Computed values

NiAs-type TiSb, +1% uniaxial strain parallel to [0001] by LDA -> volume 21.0 Å³ per atom [expt.: unstrained TiSb (P63/mmc): volume = 22.91 Å³/atom (diffraction)]
VGaO₄ [Cmmm] by MACE-MPA-0 (machine-learned potential) -> volume 10.3 Å³ per atom
TaTiC₂ [R3̄m] by GGA-PBE -> volume 10.8 Å³ per atom
delta-TiH₂ by GGA-PBE -> volume 7.2 Å³ per atom [expt.: volume = 7.42 Å³/atom (diffraction)]